Computed values

[MS2] Sn3Si [P-4m2], +0.8% uniaxial strain along [110]: ΔE vs. the undeformed cell = 0.349 meV atom⁻¹, σ_uniaxial (tensile > 0) = 0.453 GPa
[PBEsol] L12 PaIr3, ε_biax = +1.2% in the (001) plane: volume per atom = 16.7 Å³ per atom; vs expt.: unstrained PaIr3 (Pm-3m): volume = 16.57 Å³/atom (diffraction)
[SCAN] TiPt7Si8 [Pm, monoclinic] (remark: doubtful: it includes the strain energy of another functional's geometry): heat of formation = -0.79 eV atom⁻¹
[rev-vdW-DF2] ScGe2SbTe5 [P3m1, trigonal]: calculated bandgap = 0.38 eV
[PBE+D3(BJ)] ZnHgI4 [P-4m2, tetragonal]: heat of formation = -0.69 eV atom⁻¹
[revPBE] Ni2Au2CdGe [P-6m2], on the lattice of Ni2Cu2CdGe: calculated bandgap = 0.00 eV
[EAM (force field)] Fe4Ni [Fmmm, orthorhombic]: volume per atom = 11.7 Å³ per atom
[PBE] chalcopyrite silver aluminum ditelluride: elastic stiffness c33 = 64.29 GPa, elastic stiffness c44 = 24.21 GPa, Poisson's ratio νH in the Hill approximation = 0.346, speed of sound (longitudinal, polycrystalline) = 3.811 km/s, polycrystalline transverse sound velocity = 1.847 km/s, Debye temperature ΘD from the average sound velocity = 195.7 K
[PBEsol] RuNiAl2 [Fm-3m, cubic]: N(E) within ~0.2 eV of EF = 0.398 states/eV per atom, ⟨vF⟩ = 4.503 10⁵ m/s, Voigt–Reuss–Hill shear modulus = 92.72 GPa, VRH-averaged elastic modulus E = 240.3 GPa, elastic stiffness c11 = 276.2 GPa, elastic stiffness c12 = 156.1 GPa
[MACE-MPA-0 (machine-learned potential)] YScInN3 [P3m1, trigonal]: lowest zone-center optical phonon frequency (negative if imaginary) = 79.08 1/cm
[SCAN] TaNb2VN4 [R3m, rhombohedral], 1.5 GPa: N(E) within ~0.2 eV of EF = 0.587 states/eV per atom
[PBEsol] NiAs (nickel monoarsenide) [P6_3/mmc, hexagonal], wurtzite-type initial configuration (remark: doubtful): N(E) within ~0.2 eV of EF = 0.723 states/eV per atom, ⟨vF⟩ = 5.282 10⁵ m/s
[PET-OMat-S (machine-learned potential)] Sn2GeSe3 [P-3m1]: volume per atom = 26.0 Å³ per atom
[PBEsol] CsKAgGaCl6 [P42/mmc], on the lattice of CsKAgInCl6: mean distance to the closest neighbouring atom = 2.680 Å, average of the 6 shortest interatomic distances from the Ga site = 2.425 Å
[PBE] cubic strontium difluoride [Fm-3m, cubic]: cell parameter a = 5.864 Å, crystallographic density Dx = 4.137 g cm⁻³, mean distance to the closest neighbouring atom = 2.539 Å, shortest Sr nearest-neighbor distance = 2.539 Å; vs expt.: a = 5.78 Å, density = 4.277 g/cm³ (cubic, single crystal, 300 K)
[GW (G₀W₀@PBE)] AgI (silver monoiodide) [F-43m, cubic]: calculated bandgap = 2.36 eV; vs expt.: band gap = 2.8 eV (zincblende)